Crystal	Space group	Case	expt.	Functional	Remark	Result
TiW3S7Te	P3m1	-	-	LDA	-	near-Fermi-level density of states (DOS, window half-width ≈ 0.4 eV) 0.167 states/eV per atom
SrAgAl	P-62m	on the lattice of SrAgIn	-	GGA-PBEsol	-	B0 30 GPa
PbZn4SSe4	I-4m2	-	-	r²SCAN	-	harmonic mean of the directional hole effective masses 0.800 m0
Ni3Sn-type Ti3In	-	+1% uniaxial strain along [1-100]	unstrained Ti3In (Ni3Sn type, P63/mmc): a = 5.85 Å	r²SCAN	-	lattice parameter a 5.940 Å; lattice parameter c 4.766 Å; density 5.936 g/cm³; mean nearest-neighbor separation 2.916 Å; shortest In–neighbor distance in the first coordination shell 2.934 Å; maximum first-shell bond length around indium 2.975 Å
Bi2AlS4I	C2/m	+2% biaxial strain in the (001) plane	-	TM	-	optical absorption threshold at 10 per micron 2.413 eV; reflectivity at 589 nm 34.17 %; RI at 589 nm 3.807; imaginary refractive index (589 nm) 0.162; RI at 193 nm 1.537; imaginary refractive index (193 nm) 1.360
ZrPt6Ag	P4/mmm	-	-	GGA-PBEsol	without LO-TO splitting	highest phonon wavenumber at q = 0 (without LO–TO splitting) 209 cm⁻¹
inverse perovskite Ca3SnO	-	+1.5% uniaxial strain along [111]	unstrained Ca3SnO (Pm-3m): volume = 22.59 Å³/atom (diffraction)	GGA-PBEsol	-	volume 22.0 Å^3/atom
fct CoPt	-	+2.25% shear strain between [100] and [001]	CoPt (P4/mmm): ordered moment = 1.7 μB (for Co, on a powder)	GGA-PBEsol	-	near-Fermi-level density of states (DOS, window half-width ≈ 0.2 eV) 1.101 states/eV per atom; average vF 3.836 10⁵ m/s; spin polarisation of the electronic states near the Fermi level -61.92 %; maximum local spin moment 1.799 μ_B; strain energy 3.073 meV atom⁻¹; stress in shear 3.392 GPa